Formula  Space group  System  experiment  Method  Remark  Result
Fe3Co3Ga2  R-3m, #166  -  -  SevenNet-l3i5 (machine-learned potential)  not the ground state  volume per atom 11.8 Å³ per atom
Mg4SSe3  Pm, #6  uniaxially strained by -3.6% along [001], zero transverse strain  -  SevenNet-0 (machine-learned potential)  -  ΔE vs. the undeformed cell 7.844 meV atom⁻¹; applied uniaxial stress (σ > 0 for tension) -2.699 GPa
MgMoO3  Cmcm, #63  -  -  revPBE  -  average DOS within approximately ±0.2 eV of the Fermi level 0.598 states/eV per atom
Sm2MnPd2Sb4  I4/mmm, #139  -  -  PBE  -  volume per atom 23.3 Å³ per atom
TaNbVN3  P3m1, #156  uniaxially strained by +3% along [0001], zero transverse strain  -  PBE  doubtful  average DOS within approximately ±0.2 eV of the Fermi level 0.096 states/eV per atom
calcite LuBO3  R-3c, #167  -2% equibiaxial strain in (0001)  -  HSE06@PBE  -  theoretical min. direct gap 7.408 eV
YSc2N3  P-3m1, #164  pressurized to 12 GPa  -  PBE  -  ΔV/V -5.664 %
Al3GaSb2As2  Cmm2, #35  +2.4% equibiaxial strain in (001)  -  HSE06@PBE  -  theoretical band-gap energy 0.92 eV
YTaO4  I41md, #109  -  -  r2SCAN  -  electron band mass 1.07 m0
K4ZnPAs  R3m, #160  -  -  PBEsol  -  volume per atom 34.5 Å³ per atom
TiZrGe2  Cmmm, #65  pressurized to 5 GPa  -  r2SCAN  -  unit-cell edge length a 3.806 Å; lattice parameter b 4.781 Å; unit cell dimension c 7.463 Å; mass per unit volume 6.955 g cm⁻³; average nearest-neighbor distance 2.629 Å
BaSi  Cmcm, #63  -  formation enthalpy = -100 kJ/mol, or -0.519 eV per atom (give or take 0.03, by Knudsen effusion)  PBE  doubtful: it includes the strain energy of another functional's geometry  E_form -0.43 eV per atom
CdZn5Se6  P3m1, #156  at the lattice parameters of CdZn5S6  -  Stillinger-Weber (force field)  -  G_VRH 51.74 GPa; VRH-averaged elastic modulus E 139.6 GPa; elastic constant C11 205.6 GPa; elastic constant C12 113.8 GPa; elastic constant C13 122.9 GPa; elastic constant C33 269.4 GPa
hexagonal NbSi2  -  -  volume = 14.60 Å³/atom (diffraction)  PBEsol  -  volume per atom 14.4 Å³ per atom
La2ScNb  Pmm2, #25  -  -  PET-OMat-S (machine-learned potential)  -  volume per atom 27.1 Å³ per atom
alpha-quartz GeO2  P3121  -  band gap = 6.6 eV (hexagonal, quartz type)  revPBE  -  theoretical band-gap energy 3.59 eV
AgCu2Al  R3m, #160  -  -  optB88-vdW  -  average DOS within approximately ±0.2 eV of the Fermi level 0.275 states/eV per atom
InGa3O6  R3, #146  -  -  PET-OMAD-S (machine-learned potential)  -  volume per atom 10.4 Å³ per atom
InAl3Sb2As2  C2, #5  -  -  PBEsol  -  directionally averaged hole effective mass (harmonic mean) 0.162 m0
LiCdPO4  Pnma  -  -  PBE  -  theoretical min. direct gap 3.459 eV
Tl3AsS3  R3m, #160  under +4.5% shear between [0001] and [11-20]  -  PBE  -  directionally averaged hole effective mass (harmonic mean) 0.377 m0
Na2CuMnF7  Imma, #74  -  -  r2SCAN  -  net spin moment 0.27 μ_B/atom
VMoNbO6  Cm, #8  -  -  PBE  -  mass per unit volume 5.134 g cm⁻³; average nearest-neighbor distance 1.962 Å; unit-cell edge length a 14.42 Å; lattice parameter b 3.110 Å; unit cell dimension c 4.846 Å; lattice angle β of the conventional cell 91.67 °
CoBr2  -  two-dimensional (2D) nanosheet  -  r2SCAN  -  CBM depth below vacuum 5.21 eV
SiGe  Pmm2  +3% biaxial strain in the (001) plane, other dimensions held  Si0.5Ge0.5 (diamond-type random alloy, Fd-3m): highest zone-centre phonon = 490 cm⁻¹ (film, 300 K, Raman scattering)  r2SCAN  without LO-TO splitting  highest Γ-point phonon frequency 446 1/cm
HfSnS4  -  two-dimensional (2D) nanosheet, at the lattice parameters of TiSnS4  -  r2SCAN  -  E_vac − E_VBM 6.47 eV
KNaAl2Te4  I422, #97  -  -  PET-OMAD-S (machine-learned potential)  -  G_VRH 13.82 GPa; VRH-averaged elastic modulus E 34.19 GPa; elastic constant C11 33.25 GPa; elastic constant C12 17.27 GPa; elastic constant C13 7.74 GPa; elastic constant C33 66.53 GPa
AuInTe2  P-6m2, #187  pressurized to 2 GPa  -  PBE+D4  -  average DOS within approximately ±0.4 eV of the Fermi level 0.433 states/eV per atom
MnS2  Pa-3, #205  -  -  rev-vdW-DF2  -  net spin moment 0.33 μ_B/atom
CdSnSi2O6  C2/c  -  -  TPSS  doubtful: it includes the strain energy of another functional's geometry  E_form -2.17 eV per atom
Hf2TiVO8  Cm  -1.5% uniaxial strain along [001]  -  PBEsol  -  volume per atom 13.1 Å³ per atom
NbWS2Te2  P3m1, #156  -3% strain applied along the [11-20] axis  -  PBE+D3(BJ)  -  strain averaged over the two transverse directions 0.658 %